Calculations on HfTi<sub>2</sub>CN<sub>2</sub> (P3m1) with MACE-MPA-0 (machine-learned potential) (remark: without LO-TO splitting) yield a highest zone-center phonon of 582 cm⁻¹. Calculations on magnesium monoxide ((111) plane strained biaxially by +3%) with r²SCAN (remark: without LO-TO splitting) yield a highest zone-center phonon of 351 cm⁻¹. Experiment gives unstrained MgO (rocksalt, Fm-3m) a highest zone-centre phonon of 396 cm⁻¹ (single crystal, 300 K, infrared spectroscopic ellipsometry).